First-principles data

According to HSE06 hybrid DFT, the point defect Sn_{Ga} in MgPd2Ga [P6_3/mmc] (1-in-8 replacement) has an electronic density of states near the Fermi level (within about 0.4 eV) of 0.316 states/eV per atom.
According to vdW-DF-cx, the CoAgAl2 (100) surface [I-4m2] (11.0 Å thick) has an electronic density of states near the Fermi level (within about 0.2 eV) of 0.382 states/eV per atom.
According to rev-vdW-DF2, a two-dimensional structure of TaMoSe4 [Cm] (2 ML) has an electronic density of states near the Fermi level (within about 0.2 eV) of 0.228 states/eV per atom.
According to r2SCAN meta-GGA, the (110) surface of La2AgCu [Pmc21] (7.3 Å film) has a workfunction of 3.7 eV.
At the r2SCAN meta-GGA level, the Sc6GeTe5 (010) surface [C2/m] (12.2 Å thick) shows an electronic density of states near the Fermi level (within about 0.2 eV) of 0.700 states/eV per atom.
At the HSE06 hybrid DFT level, the point defect W_{Se} in Rb2SeCl6 [Fm-3m] (1-in-4 replacement) shows a calculated energy gap between occupied and unoccupied states of 1.587 eV, a total spin magnetic moment of the cell of 2 μB and a maximum spin magnetic moment on a single atom of 1.559 μB.
According to vdW-DF-cx, the Ti2MoGa2 (100) surface [P4/mbm] (13.5 Å thick) has a workfunction of 4.0 eV.
According to DFT (PBEsol), the point defect Bi_{Nb} (site 2 of 2) in beta-NbPt3 (1-in-8 replacement) has an electronic density of states near the Fermi level (within about 0.4 eV) of 0.548 states/eV per atom.
According to HSE06 hybrid DFT, the ZrNi2Si2 (100) surface [P4/nmm] (7.6 Å thick) has an electronic density of states near the Fermi level (within about 0.2 eV) of 0.332 states/eV per atom.
According to DFT-LDA, the point defect Va_{Sn}⁰ (next to 5 Sb and 1 Te) in Sn4Sb3Te [Cmmm] (calculated in a cell of 32 atoms) has an electronic density of states near the Fermi level (within about 0.4 eV) of 0.485 states/eV per atom.
At the DFT (PBEsol) level, LiAuP2 [C2/m] shows a modulus of rigidity (Hill average) of 26.67 GPa, a modulus of elasticity (Hill average) of 66.95 GPa, a Poisson's ratio (Hill) of 0.255, a longitudinal sound speed in the polycrystalline material of 3.677 km/s, a polycrystalline transverse sound velocity of 2.108 km/s and a θD from elastic constants of 264.1 K.
According to optB86b-vdW, the alpha-uranium disilicide (100) surface (7.7 Å thick) has an electronic density of states near the Fermi level (within about 0.2 eV) of 2.430 states/eV per atom.
At the HISS level, the point defect Pb_{Te}⁰ in Pb4SSe2Te [Cmmm] (calculated in a cell of 32 atoms) shows a calculated energy gap between occupied and unoccupied states of 0.000 eV, a total spin magnetic moment of the cell of 2 μB and a maximum spin magnetic moment on a single atom of 0.601 μB.
According to HSE06 hybrid DFT, the point defect As_{Te} in Na5CuO2Te [P4/mmm] (1-in-4 replacement) has a substitutional energy of 2.7 eV.
At the RS-DDH level, the point defect C_{Se} in alpha-germanium selenide [Pnma] (1-in-16 replacement) shows a calculated largest energy gap near the Fermi level of 1.125 eV and a calculated energy gap between occupied and unoccupied states of 1.125 eV. Experiment gives undoped GeSe (Pnma) a band gap of 1.0 eV (single crystal, optical absorption).
According to vdW-DF-C09, the point defect Cl_{F} (site 1 of 2) in In2TiF6 [C2/m] (1-in-18 replacement) (remark: doubtful: it includes the strain energy of another functional's geometry) has a substitutional energy of 2.2 eV.
At the DFT-LDA level, the NiAlS2 (110) surface [I-42d] (5.5 Å thick) (remark: doubtful: it includes the strain energy of another functional's geometry) shows a surface energy γ of 0.7 J/m^2.
At the SevenNet-0 (machine-learned potential) level, a neutral Mg interstitial in MgYZn4 [P6/mmm] (36-atom cell, from the pure elements) shows an E_f of 0.6 eV.
According to r2SCAN meta-GGA, PuSb2 [Cmce] has an electronic density of states near the Fermi level (within about 0.4 eV) of 0.955 states/eV per atom, a spin polarization near the Fermi level of 65.19 % and a maximum spin magnetic moment on a single atom of 5.020 μB.
According to r2SCAN meta-GGA, the SrPtAgGa2 (100) surface [P4/nmm] (4.4 Å thick) has a surface energy γ of 0.9 J/m^2.
According to r2SCAN meta-GGA, the point defect Se_{W} in triclinic copper tungstate (1-in-4 replacement) (remark: not the ground state) has a lattice parameter a of 4.670 Å, a unit-cell parameter b of 4.821 Å, a lattice parameter c of 5.811 Å, a ⟨dNN⟩ (dopant site, 6-fold coordination) of 1.837 Å and a relative variation of the volume per atom of -2.785 %.
At the PET-MAD-S 1.6 (machine-learned potential) level, the point defect P_{i}⁰ in In2BPAs2 [Imm2] (30-atom supercell, referenced to the pure elements) shows an E_f of -1.1 eV.
According to HSE06 hybrid DFT, the Ba2TiMnSe6 (10-10) surface [P-3m1] (18.0 Å thick) (remark: not the ground state) has a magnetization M of 0.3 μB per atom.
At the r2SCAN+D3(BJ)-ATM level, N substituting for O (site 5 of 5) in CaH2ZnSiO5 [Cc] (1 in 20) shows a total spin magnetic moment of the cell of 1 μB and a maximum spin magnetic moment on a single atom of 0.580 μB.
According to MS-PBEl, the point defect P_{C} (next to 4 Si) in GeSi5C2 [P3m1] (1-in-8 replacement) (remark: doubtful: it includes the strain energy of another functional's geometry) has a substitutional energy of -0.8 eV.
According to HSEsol, the point defect Fe_{Pt} in a sheet of platinum disulfide (8.33% Fe-doped) (remark: doubtful) has a CBM depth below vacuum of 5.0 eV.
According to HSE06+D3, HfP2O6ClF [P3m1] (remark: doubtful: two programs disagree under rev-vdW-DF2) has a lattice parameter c of 7.157 Å.
At the DFT-LDA level, a two-dimensional structure of zirconium disulfide shows a CBM depth below vacuum of 5.6 eV.
According to r2SCAN meta-GGA, the Sc2Mn2CSi2 (100) surface [I4/mmm] (9.4 Å thick) (remark: doubtful) has a calculated energy gap of 0.0 eV.
According to OFR2, the point defect W_{Mn}⁰ in WMn2 [Fd-3m] (W-rich limit, 24-atom supercell) (remark: doubtful: it includes the strain energy of another functional's geometry) has an E_f of 1.1 eV.
At the DFT (PBEsol) level, the BaPdSbO6 (11-20) surface [P312] (7.9 Å thick) shows an average nearest-neighbor distance of 1.992 Å, a height difference between the highest and lowest nuclei in the film of 7.311 Å and a minimum distance between any two atoms of 1.828 Å.
At the rev-vdW-DF2 level, a two-dimensional structure of In3GaTeSe3 [Pm] (number of layers: 1) shows an electron band mass of 0.16 m₀.